Simulation summary

1. EuBi11O11(SO3)6F (space group P1): HSEsol (remark: the magnetic order is undecided) largest atomic moment 6.74 μB, magnetisation 0.12 T
2. NdGaCl4 (100) surface (space group I41/amd): r²SCAN+rVV10 surface energy 0.25 J/m²
3. Y3RuSi3 (space group C2/m): r²SCAN volume 20.3 Å³ per atom
4. Ti3PtC2 (space group P63/mmc), rich: C: GGA-PBEsol surface energy of the lowest termination of the easiest face at the C-rich limit 1.75 J/m², work function of the lowest termination of the easiest face at the C-rich limit 4.44 eV
5. low-temperature phase manganese bismuth: r²SCAN+rVV10 density 9.22 g/cm³, energy above competing phases -51 meV/atom, cohesive energy 3.05 eV/atom, states at Fermi level 0.39 per eV per atom; vs measured: density = 8.8 g/cm³ (hexagonal)
6. cadmium titanate (CdTiO3) (space group Pnma), (100)-oriented surface: r²SCAN surface energy 1.01 J/m²
7. Sc6Ti20WC26 (space group Imm2): r²SCAN shear modulus 168 GPa, Young's modulus 407 GPa
8. Sr2BiGaS5 (space group Pnma): r²SCAN+rVV10 density 4.59 g/cm³, energy above competing phases 27 meV/atom, cohesive energy 4.22 eV/atom
9. scheelite-type thorium germanate (112) surface: r²SCAN surface energy 1.20 J/m²
10. Ba2SnTe4 (space group Pbam): r²SCAN+rVV10 volume 38.5 Å³ per atom
11. chalcopyrite zinc germanium phosphide: r²SCAN+rVV10 mean surface energy of the equilibrium shape 1.09 J/m², share of the equilibrium shape on its main form of face 34 %, flatness of the equilibrium shape 1, elongation of the equilibrium shape 1.02, sphericity of the equilibrium shape 0.96, formation energy of a 5 nm particle -0.108 eV per atom
12. Ba3CaBe4(CN2)2N4 (space group P4/nbm), site: Ba2: an estimate of Ce³⁺'s light (PBEsol ΔSCF and a learned potential's force constants) estimated Stokes shift of Ce³⁺ 0.33 eV, estimated width of each of Ce³⁺'s two emission bands at 300 K 234 meV
13. Mg3Be4Te7 (space group C2): r²SCAN calculated least direct gap 2.76 eV
14. LaCoGe2 (space group Cmcm): r²SCAN magnetic moment 0.00 μB per atom
15. TlBa2NbO6 (space group Fm-3m): HSE magnetic moment 0.00 μB per atom
16. LaCuSb (space group P63/mmc): r²SCAN magnetic moment 0.00 μB per atom